Within DFT (r2SCAN), MgAl2B6 (R-3m) is found to have an atomic volume of 8.7 Å3/atom.

Ga2O3 (R3m) was studied in DFT (r2SCAN), where its atomic volume equals 10.2 Å3/atom. When Ga2O3 (C2/m) is measured, the volume is 10.44 Å³/atom (273 K, diffraction).

Within hybrid DFT (HSE06), NbTi₃Sb₂P₂ (P3m1, no. 156) (+3% strain applied along the [0001] axis) is found to have an atomic volume of 18.0 Å3/atom.

Ti₂TaMo₃ (Cmmm, no. 65) (+1% strain applied along the [100] axis) was studied in OFR2, where its atomic volume equals 15.9 Å3/atom.